At the r²SCAN+rVV10 level, HI (space group P4̄) shows a field gradient Vzz at I of 94.55 10²¹ V/m², an asymmetry η of the gradient at I of 0.19 and a frequency of ¹²⁷I's highest NQR line of 468.3 MHz.
At the r²SCAN, from the optical spectrum level, MgPtSi (space group Pnma) shows a plasma energy of the free electrons of 5.15 eV.
At the r²SCAN+rVV10 level, CsPbClF₂ (space group I4mm) shows an energy of formation of -2.46 eV per atom.
According to optB86b-vdW, Ge₂As₂Se₃S₂ (space group P3̄m1) has an energy of formation of -0.15 eV per atom.
According to rev-vdW-DF2, InAlTe₂ (space group I4/mcm) has a net moment of 0.00 μB per atom.
According to PBEsol, V₂CoB (space group Cmcm) has a density of 6.92 g/cm³ and a states at Fermi level of 1.03 per eV per atom.
At the r²SCAN+U fit to orders level, LaFe₃O₆ (space group C2/m) (transition: Néel) shows a Curie-Weiss temperature by the fit to orders of 55 K, a magnon bandwidth by the fit to orders of 15 meV and a magnon speed by the fit to orders of 0.8 km/s.
At the PBEsol with the coupling to phonons level, NaAuBi (space group F-43m) shows a Sommerfeld coefficient γ of 4.39 mJ/(mol K²).
At the r2SCAN level, Mg(ClO2)2 (space group C2/m) shows an electronic permittivity of 2.83.
At the r²SCAN, of the electrons alone, at long wavelengths level, RbTaMoO₆ (space group C2) shows a refractive index of 2.090 and a birefringence of 0.076.
At the r²SCAN+rVV10 level, BaZn₂ (space group P6/mmm) shows an energy above competing phases of 39 meV/atom and a states at Fermi level of 0.67 per eV per atom.
At the derived from G0W0@r²SCAN (with r²SCAN's spin-orbit coupling added) level, KSnGeH (space group P3m1) shows a computed mismatch between 1.7 eV and the gap by G0W0 with spin-orbit coupling of 0.64 eV.
According to HSE06, LiOH (space group I4₁/acd) has an energy of formation of -1.60 eV per atom. Measurements on LiOH (tetragonal, P4/nmm) find a formation enthalpy of -484.9 kJ/mol (298 K).
According to r²SCAN+rVV10, YAlSe₃ (space group Pm) has a net moment of 0.00 μB per atom.
According to HSE06, demicheleite-(Cl) (BiSCl) has a computed band gap of 2.56 eV. In the lab, it shows a band gap of 1.89 eV (experimental value quoted from Springer Materials).
According to r2SCAN, CsLiPbGeO4 (space group Cmc21) has an energy of formation of -1.79 eV per atom.
According to r²SCAN+D4, Ge(OH)F (space group P2₁2₁2₁) has a density of 3.58 g/cm³ and an energy above competing phases of 70 meV/atom.
According to an independent-particle absorption spectrum (r²SCAN+rVV10, shifted to HSE06's gap), AgI₂ (space group P2₁/c) has a birefringence at 589 nm of 4.271 and a computed height of the onset of absorption above the band gap of 0.47 eV.
At the r²SCAN, of the electrons alone, at long wavelengths level, BaY₂Si₃O₁₀ (space group P4/mmm) shows a refractive index of 1.937 and a birefringence of 0.036.
According to r2SCAN, Nb3Au2 (space group I4/mmm) has a volume of 17.7 Å³ per atom. Experiment gives Nb3Au2 (I4/mmm) a volume of 17.34 Å³/atom (diffraction).
According to r2SCAN, Hf₃HgB₄ (space group P6̄m2) has a net moment of 0.00 μB per atom.
According to r2SCAN, Ti₂BeGe₂ (space group P4/mbm) has a largest atomic moment of 0.34 μB, a magnetisation of 0.00 T, a size of the spin polarisation at Fermi level of 0.0 % and a lead of parallel spins over the best other order of -5 meV per magnetic atom.
According to r2SCAN, Na3PO4 (space group Pmn21) (remark: without LO-TO splitting) has a top optical phonon of 1041 cm⁻¹.
At the GW (G0W0@r²SCAN) level, KRa2LaO4 (space group Cmmm) shows a computed band gap of 4.33 eV.